1. α-GeTe in R3m, -1.6% biaxial strain in the (0001) plane: PBEsol volume 25.8 Å³ per atom [experiment: unstrained GeTe (Fm-3m): volume = 26.81 Å³/atom (diffraction)]
2. Co4NbTi in F-43m: SevenNet-0 (machine-learned potential) volume 12.5 Å³ per atom
3. GaN3Sc2 in Immm: PBEsol volume 10.7 Å³ per atom
4. Fe9PtPd2 in P4/mmm, +0.5% biaxial strain in the (001) plane: EAM (force field) volume 12.4 Å³ per atom
5. AlO3Y in R-3c: PW91 volume 10.4 Å³ per atom [experiment: AlO3Y (P63/mmc): volume = 12.34 Å³/atom (diffraction)]
6. GeO8Sn2Ti in Cmm2: LDA+U volume 11.0 Å³ per atom
7. Pb4SSe3 in Pmmm: PBEsol volume 27.7 Å³ per atom
8. ordered LiCl0.8Br0.2 in I4/mmm, at 12 GPa: PW91 volume 14.1 Å³ per atom
9. HfMg2Si2Zr in P-3m1: PBE volume 18.0 Å³ per atom
10. Ba2ScNbS6 in Fm-3m: PBEsol volume 23.4 Å³ per atom
11. S5SeSn2Ti in P3m1, +1.5% uniaxial strain along [0001]: LDA volume 21.3 Å³ per atom
12. rock-salt GeSe in Fm-3m: PBEsol volume 21.4 Å³ per atom [experiment: GeSe (Pnma): volume = 22.91 Å³/atom (diffraction)]
13. ordered Sn0.5Si0.5O2 in P21: PBEsol volume 14.7 Å³ per atom
14. cubic O3SrTi, -4.5% biaxial strain in the (001) plane: MACE-MPA-0 (machine-learned potential) volume 11.6 Å³ per atom [experiment: unstrained O3SrTi (Pm-3m): volume = 11.91 Å³/atom (diffraction)]
15. HfO8Ti2Zr in Pm: PET-OMAD-S (machine-learned potential) volume 18.5 Å³ per atom
16. CaClNSr in R3m, +1.2% biaxial strain in the (0001) plane: PBEsol volume 20.8 Å³ per atom
17. CrGe2Mn in Fm-3m: LDA volume 12.2 Å³ per atom
18. B3 BeS: PBEsol volume 14.2 Å³ per atom
19. ordered GaTe0.5Se0.5 in R3m, +1.5% uniaxial strain along [1-100]: PBE+D3(BJ) volume 27.4 Å³ per atom
20. O2Pt in Fm-3m: r²SCAN volume 10.5 Å³ per atom
21. Ag3Au3Sn2 in R-3m: PBEsol volume 18.6 Å³ per atom
22. GeHfO3 in Amm2: PET-OMat-S (machine-learned potential) volume 14.1 Å³ per atom
23. Bi3SbTe6 in Cm, +1% biaxial strain in the (100) plane: PBE+D3(BJ) volume 33.4 Å³ per atom
24. LiNa2CuSe2 in P-6m2, +1% biaxial strain in the (0001) plane: PW91 volume 21.0 Å³ per atom